Simulation summary

crystal & space group & case & method & cell volume per atom [Å³/atom] & lab value \\
\hline
ordered Hf$_{0.5}$Ti$_{0.5}$O$_2$ & Pmmn, no. 59 & at 10 GPa & GGA-PBE & 10.1 & - \\
RuNiAl$_4$ & I4/mmm, no. 139 & -0.5% biaxial strain in the (001) plane & PET-OMat-S (machine-learned potential) & 16.0 & - \\
Nb$_5$MoC$_3$B$_3$ & P3m1, no. 156 & at 7.5 GPa & r²SCAN & 11.3 & - \\
ordered Hf$_{0.25}$Zr$_{0.75}$Se$_2$ & C2/m, no. 12 & - & PET-OMat-S (machine-learned potential) & 22.4 & - \\
ordered Ga$_{0.5}$Al$_{0.5}$Sb & Cm, no. 8 & +1.6% biaxial strain in the (001) plane & LDA & 28.8 & - \\
AuAgZn2 & P4/mmm & - & MACE-MPA-0 (machine-learned potential) & 16.1 & AuAgZn2 (Fm-3m): volume = 15.60 Å³/atom (diffraction) \\
CuAu-I ordered In$_{0.5}$Ga$_{0.5}$As & - & - & r²SCAN & 25.5 & - \\
Nb$_5$N$_6$ & P6$_3$/mcm, no. 193 & +1% biaxial strain in the (11-20) plane & GGA-PBEsol & 11.0 & unstrained Nb5N6 (P63/mcm): volume = 11.02 Å³/atom (diffraction) \\
Nb$_2$VN$_3$ & P-3m1, no. 164 & at 1.5 GPa & PET-MAD-S 1.6 (machine-learned potential) & 10.0 & - \\
NbMo$_3$N$_4$ & P-6m2, no. 187 & - & PET-OMat-S (machine-learned potential) & 10.3 & - \\
Ruddlesden-Popper Sr2SnO4 & I4/mmm & +0.5% biaxial strain in the (001) plane & rigid-ion Morse (force field) & 15.1 & - \\
RuCo & P3m1, no. 156 & +2% biaxial strain in the (0001) plane & GGA-PBEsol & 12.3 & - \\
TiVMnFe & P4mm, no. 99 & - & GGA-PBEsol & 11.9 & - \\
InGa$_3$Al$_2$As$_6$ & P3m1, no. 156 & +1% biaxial strain in the (11-20) plane & PET-OMAD-S (machine-learned potential) & 24.0 & - \\
wurtzite CuCl & P63mc & -1% biaxial strain in the (0001) plane & PW91 & 20.2 & unstrained CuCl (P63mc): volume = 21.25 Å³/atom (diffraction) \\
hexagonal vanadium disilicide & - & -0.8% uniaxial strain along [11-20] & r²SCAN & 12.4 & unstrained VSi2 (P6422): volume = 12.82 Å³/atom (diffraction) \\